[DFT-PBEsol] Ti2Rh3Ga (C2/m): G-modulus = 76 GPa, Young's modulus = 205 GPa
[DFT-r2SCAN] Bi3Ga5O12 (P1): elongation of the Wulff polyhedron = 1.11, flatness of the Wulff construction = 1.08
[r²SCAN+rVV10] W8Mo5Te26 (No. 40): theoretical energy band gap = 1.2 eV
[DFT-r2SCAN] Pd3Pb2S2 (No. 166): calculated density = 9.09 g/cm³, formation energy with respect to competing phases = 9 meV atom⁻¹, cohesive energy (E_coh) = 3.89 eV per atom, D(EF) = 0.26 per eV per atom [experiment: Pd3Pb2S2 (laflammeite, monoclinic): density = 9.41 g/cm³ (natural mineral, calculated from X-ray cell)]
[DFT-HSE06] Ca2MgSe2F2 (No. 166): theoretical energy band gap = 3.8 eV
[G₀W₀@r²SCAN (with r²SCAN's spin-orbit coupling added)] Li5Ga11Sb6SiSe9S3 (P1): theoretical spin-orbit-corrected G0W0 minimum direct gap = 2.09 eV, theoretical Eg,dir − Eg (G0W0+SOC) = 0.00 eV
[DFT-r2SCAN] Sr2PbHfSi2O10 (No. 2): G-modulus = 59 GPa, Young's modulus = 150 GPa
[DFT-r2SCAN] Mn8Ge (No. 63): theoretical energy band gap = 0.0 eV
[DD-r²SCANH with spin-orbit coupling] CuAlBPN4 (No. 82): smallest vertical gap relative to the band gap Eg, both from DD-r2SCANH = 0.62 eV
[r²SCAN+rVV10] ordered In0.125Ga0.875N (No. 8): total magnetic moment per atom = 0.0 Bohr magnetons per atom
[DFT-r2SCAN] hexagonal Laves phase ZrAl2, (10-13)-oriented surface: surface energy = 1.8 J m⁻²
[DFT-r2SCAN] LaIrO4 (No. 14): volume per atom = 13 Å³ per atom
[r²SCAN+rVV10] KSc3Te4 (No. 164): γ (most stable face and termination) = 0.54 J m⁻², work function ϕ of the energetically favoured termination of the easiest-to-form crystal face = 1.93 eV
[DFT-r2SCAN] MnTa3O6 (No. 71): calculated density = 9.89 g/cm³, formation energy with respect to competing phases = 35 meV atom⁻¹, cohesive energy (E_coh) = 7.00 eV per atom, D(EF) = 0.20 per eV per atom
[the study of a defect (r²SCAN+rVV10, against HSE06's band edges)] SbSe2 (No. 12), H_i: E_form (mid-gap Fermi level, growth conditions favoring the defect) = 1.06 eV
[r²SCAN+D4] Ta6Nb7Te26 (No. 167): enthalpy of formation = -0.5 eV per atom
[r²SCAN, against HSE06's band edges] YAgS2 (No. 62), P_S: donor energy level below the bottom of the conduction band = 2.65 eV, acceptor energy level EA measured from the top of the valence band = 0.78 eV, min(ET − EV, EC − ET) for the deepest defect level = 0.78 eV, defect emission peak energy = 1.91 eV, classical barrier for nonradiative carrier capture = 1.98 eV
[r²SCANh] ordered BaSnAs0.5P1.5 (No. 42): volume per atom = 27 Å³ per atom
[DFT-PBEsol] Nb2CoOsSn2 (I-42d), (211) surface, no spin: surface energy = 2.1 J m⁻²
[BEEF-vdW] Li3La3RuPd2 (No. 189): calculated density = 6.17 g/cm³, D(EF) = 0.61 per eV per atom
[r²SCAN+rVV10] TaS2 (No. 40): total magnetic moment per atom = 0.0 Bohr magnetons per atom
[DFT-r2SCAN] MgAl4As4Te (No. 4): formation energy with respect to competing phases = 60 meV atom⁻¹
[r²SCAN+rVV10] hcp Au: enthalpy of formation = 0.0 eV per atom
[r²SCAN+rVV10] LiZnN (F-43m): enthalpy of formation = -0.4 eV per atom [experiment: formation enthalpy = -137 kJ/mol (powder, high-temperature oxide melt drop solution calorimetry)]